Computed values

strontium orthostannate [Cmce], point defect As_O (4-fold site), 1 in 16 by DD-RSH-CAM (remark: doubtful: a hybrid seldom loses a moment, so this one has probably kept a false state from its start) => calculated widest gap near the Fermi level 1.947 eV, calculated gap between filled and empty levels 0.000 eV, net spin moment of the cell 0.000 μB, largest spin moment on one atom 0.000 μB [measured: undoped Sr2SnO4 (Cmce): optical gap = 4.6 eV (roughly, at an unstated temperature, by optical absorption)]